With PBE+U, we obtain for CaCo3Pt4O12 (Im-3) a largest spin moment on one atom of 2.630 μB.
With Tersoff (force field), we obtain for SiGe (R3m) (+2.4% biaxial strain in the (0001) plane) a lowest optical phonon at the zone centre (negative if imaginary) of 168.9 cm⁻¹.
Calculations on SnCsClI2 (Pmmm) with revTPSS yield a calculated smallest direct gap of 1.745 eV.
Calculations on ScAlO3 (R3c) (at 6 GPa) with PBEsol yield a lowest optical phonon at the zone centre (negative if imaginary) of 241.9 cm⁻¹.
With LDA, we obtain for Cu3YSe3 (R-3) (remark: doubtful: it includes the strain energy of another functional's geometry) an energy of formation of -0.8 eV per atom.
With PBE, we obtain for Pb4Pt (P4/nbm) (-0.75% (100) biaxial strain) a volume of 28 Å³ per atom. As measured, unstrained Pb4Pt (P4/nbm) has a volume of 26.55 Å³/atom (diffraction).
With PBE+D3, we obtain for GaAs (P63/mmc) a volume of 19 Å³ per atom. In experiments on GaAs (F-43m), the volume is 22.59 Å³/atom (diffraction).
With PBE, we obtain for Cu2H2OS (Pm) (+1.6% biaxial strain in the (001) plane, other dimensions held) a mean distance to the nearest neighbour of 1.493 Å, a shortest distance from Cu to its first shell of neighbours of 2.014 Å and a longest distance from Cu to its first shell of neighbours of 2.355 Å.